With DFT-LDA, we obtain for 1T-PdSe$_{2}$ a calculated band gap of 0.00 eV. Experimentally, PdSe2 (layered pentagonal, Pbca) has a band gap of 0.5 eV (optical transmission and reflection).
With HSE06 hybrid DFT, we obtain for VAg$_{2}$RbS$_{4}$ in I-42m, No. 121 a calculated band gap of 0.57 eV.
Calculations on Ra$_{3}$B$_{2}$Se$_{6}$ in R-3c, No. 167 with HSE06 hybrid DFT yield a calculated band gap of 3.32 eV.
Calculations on AlAuCa in Pnma, No. 62 with r²SCAN+rVV10 yield a calculated band gap of 0.00 eV.
With r2SCAN meta-GGA, we obtain for IrBaLiH6 in F-43m a calculated band gap of 2.93 eV.
Calculations on GeBr$_{2}$ in P-3m1, No. 164 with HSE06 hybrid DFT yield a calculated band gap of 2.95 eV.
Calculations on Mg$_{7}$Sr$_{2}$As$_{6}$ in P-3m1, No. 164 with HSE06 hybrid DFT yield a calculated band gap of 1.70 eV.
Calculations on Rb$_{2}$O$_{2}$ in Immm, No. 71 with HSE06 hybrid DFT yield a calculated band gap of 3.39 eV.
Calculations on Rh$_{4}$HfCaSi$_{4}$ in P4/mmm, No. 123 with r2SCAN meta-GGA yield a calculated band gap of 0.00 eV.
Calculations on LiICl$_{2}$ in R-3m, No. 166 with HSE06 hybrid DFT yield a calculated band gap of 1.79 eV.
Calculations on Rb3PdC2F in P4/mmm with HSE06 hybrid DFT yield a calculated band gap of 1.94 eV.
With r2SCAN meta-GGA, we obtain for Li5SbSe in P4/mmm a calculated band gap of 1.01 eV.